First-principles data

Within HSE, tetragonal SrFeRhP₂ in I4̄m2 is found to have a volume of 17.2 Å³ per atom.
trigonal PtNiSi in P3m1 (uniaxial strain ε = +1.2% along [11̄00]) was studied in GGA-PBEsol, where its density of states within about 0.2 eV of the Fermi level equals 0.411 states/eV per atom, its Drude plasma energy (mean over directions) equals 5.349 eV, its resistivity times mean free path, ρλ (mean over directions) equals 10.88 10⁻¹⁶ Ω m², its energy relative to the unstrained cell equals 1.010 meV/atom and its uniaxial stress, positive in tension equals 2.079 GPa.
Within HSEsol, NbAu4 in I4/m is found to have a bulk modulus of 196 GPa.
Within r2SCAN+D3(BJ), monoclinic Na₂CdSnSe₂S₂ in C2 is found to have a mean electronic relative permittivity of 4.495 and a long-wavelength refractive index (mean over directions) of 2.120.
Ti2NiSi in P4/mmm was studied in r²SCAN, where its volume equals 13.6 Å³ per atom.
tetragonal SrTiO3 in I4/mcm was studied in PET-MAD-S 1.6 (machine-learned potential), where its volume equals 11.9 Å³ per atom. As measured, SrTiO3 (I4/mcm) has a volume of 11.84 Å³/atom (diffraction).
orthorhombic Pt₄AgTi₄Cu in Pmm2 was studied in r²SCAN, where its density of states within about 0.4 eV of the Fermi level equals 0.862 states/eV per atom and its highest zone-centre vibration of the computed cell equals 278.8 cm⁻¹.
Within GGA-PBEsol, tetragonal SnTiGe₂Te₂ in P4mm (uniaxial strain ε = +1.2% along [001]) is found to have a theoretical band gap of 0.00 eV.
tetragonal Au₅Pd in P4/mmm was studied in r²SCAN, where its density of states within about 0.2 eV of the Fermi level equals 0.304 states/eV per atom.
NiIr2 in P-3m1 was studied in r2SCAN+rVV10, where its volume equals 13.1 Å³ per atom.
SrCaNi2Zn in Imm2 was studied in r²SCAN, where its lowest optical phonon at the zone centre (negative if imaginary) equals 92.93 cm⁻¹.
orthorhombic RbPSSe₂ in Immm was studied in HSE, where its theoretical smallest direct gap equals 2.268 eV.
Within r²SCAN, cubic MoAs₂ in Fd3̄m is found to have a density of 2.618 g/cm³, a mean distance to the nearest neighbour of 2.330 Å, a lattice constant a of 10.76 Å and a mean distance from the As site to its 2 nearest neighbours of 2.330 Å.
Within GGA-PBEsol, rhombohedral Zr₂InC in R3m is found to have a formation energy of -0.77 eV per atom.
rhombohedral TiCuAl₂ in R3m was studied in revTPSS, where its volume equals 14.6 Å³ per atom.
Within MACE-MPA-0+D3(BJ) (machine-learned potential), YTaO4 in P4/nbm is found to have a volume of 12.3 Å³ per atom. In the lab, YTaO4 (P2/c) shows a volume of 12.21 Å³/atom (diffraction).
SnSSe in I212121 was studied in r²SCAN, where its density equals 4.127 g/cm³, its mean distance to the nearest neighbour equals 2.460 Å, its lattice constant a equals 5.938 Å, its lattice constant b equals 6.120 Å, its lattice constant c equals 10.17 Å and its mean distance from the Sn site to its 4 nearest neighbours equals 2.479 Å.
Within GGA-PBEsol, orthorhombic Rb₄PdPtH₄ in Cmmm is found to have a lowest optical phonon at the zone centre (negative if imaginary) of 32.88 cm⁻¹.
Gd2Si2O7 in C2/m (at 5 GPa) was studied in HSE, where its net magnetic moment equals 1.27 μB per atom.
Within GGA-PBEsol, orthorhombic Ag₄Al₃ in Immm ((001) biaxial strain, ε = +1%) is found to have a volume of 16.3 Å³ per atom.
Within r²SCAN, orthorhombic CdZnO₂ in Pmc2₁ is found to have a lattice constant a of 3.382 Å, a lattice constant b of 5.991 Å, a lattice constant c of 5.473 Å, a density of 6.282 g/cm³ and a mean distance to the nearest neighbour of 2.022 Å.
Within HSE, trigonal Cd₅ZnS₆ in P3m1 is found to have a theoretical smallest direct gap of 2.189 eV.
CaMgAsCl in R-3m was studied in rVV10, where its lowest optical phonon at the zone centre (negative if imaginary) equals 72.85 cm⁻¹.
tetragonal SnGeO₄ in P4̄2₁m was studied in HISS, where its volume equals 10.4 Å³ per atom.
Within r²SCAN, rhombohedral RbSrCaO₆I in R3 is found to have a volume of 16.2 Å³ per atom.
Within WC, monoclinic Ti₂TaNbCu₈ in C2/m ((010) biaxial strain, ε = +2%) is found to have a density of states within about 0.4 eV of the Fermi level of 0.454 states/eV per atom.
trigonal Sc₃SbBi₂ in P3̄m1 was studied in r2SCAN+SOC, where its formation energy equals -0.94 eV per atom.
Sc2AgAl in P4/mmm was studied in PET-OMat-S (machine-learned potential) (remark: without LO-TO splitting), where its highest zone-center phonon frequency equals 277 cm⁻¹.
monoclinic La₄N₂Te₃ in C2/c was studied in GGA-PBEsol, where its bulk modulus equals 57 GPa.
trigonal InGa₃P₃As in P3m1 was studied in HISS (remark: without LO-TO splitting), where its highest zone-center phonon frequency equals 398 cm⁻¹.
Within r²SCAN, CaPdGaGe in R3m is found to have a resistivity times mean free path, ρλ (in the basal plane) of 12.70 10⁻¹⁶ Ω m² and a resistivity times mean free path, ρλ (along c) of 18.94 10⁻¹⁶ Ω m².
Within GGA-PBEsol, tetragonal PbGe₂SSeTe in I4mm is found to have a hole mass (harmonic mean over directions) of 0.084 m_e.